## Ti6CN5 in No. 187
DFT (PBEsol) results
remark: doubtful
density of states within about 0.4 eV of the Fermi energy: 0.709 states/eV per atom
electron spin polarization in an energy window around EF: 10.18 %

## PdFeOTe in P4/nmm, -1.5% uniaxial strain along [110]
r2SCAN meta-GGA results
remark: doubtful: it relaxed to a cell whose proportions differ from the given one's by over 8%
density of states within about 0.2 eV of the Fermi energy: 0.435 states/eV per atom
electron spin polarization in an energy window around EF: -30.94 %
maximum atom-resolved spin moment: 3.722 μB
E(ε) − E(0): 2.782 meV per atom
uniaxial stress σ (positive in tension): -3.452 GPa

## WPt2Ni in I4/mmm
HISS results
volume per atom: 13.7 Å³/atom

## ZnLa2N2 in No. 139
DFT (PBEsol) results
density of states within about 0.4 eV of the Fermi energy: 0.356 states/eV per atom
highest zone-center phonon frequency of the computed cell: 518.1 cm^-1

## YScGa2N4 in No. 99
DFT-LDA results
remark: doubtful: it includes the strain energy of another functional's geometry
formation energy: -1.39 eV per atom

## ZrTiSnS6 in P3m1
r2SCAN+rVV10 results
remark: doubtful
electron band mass: 0.96 mₑ

## zinc-blende BeSe, ε_biax = -1.5% in the (001) plane
DFT-LDA results
volume per atom: 16.2 Å³/atom

## GaAl4N5 in No. 71
SCAN+rVV10 results
formation energy: -1.30 eV per atom

## stannite Cu2CdGeSe4
BEEF-vdW results
remark: without LO-TO splitting
highest optical phonon frequency at Γ: 243 cm^-1
experimental value: Cu2CdGeSe4 (Pmn21): highest zone-centre phonon = 277 cm⁻¹ (powder, 295 K, micro-Raman)

## Ti3Co2Ag in No. 123
MACE-MPA-0 (machine-learned potential) results
volume per atom: 14.6 Å³/atom

## Ru3NiAl4 in No. 47
DFT (PBEsol) results
volume per atom: 12.8 Å³/atom

## Ca2Ir3Si in No. 166
PET-MAD-S 1.6 (machine-learned potential) results
volume per atom: 17.2 Å³/atom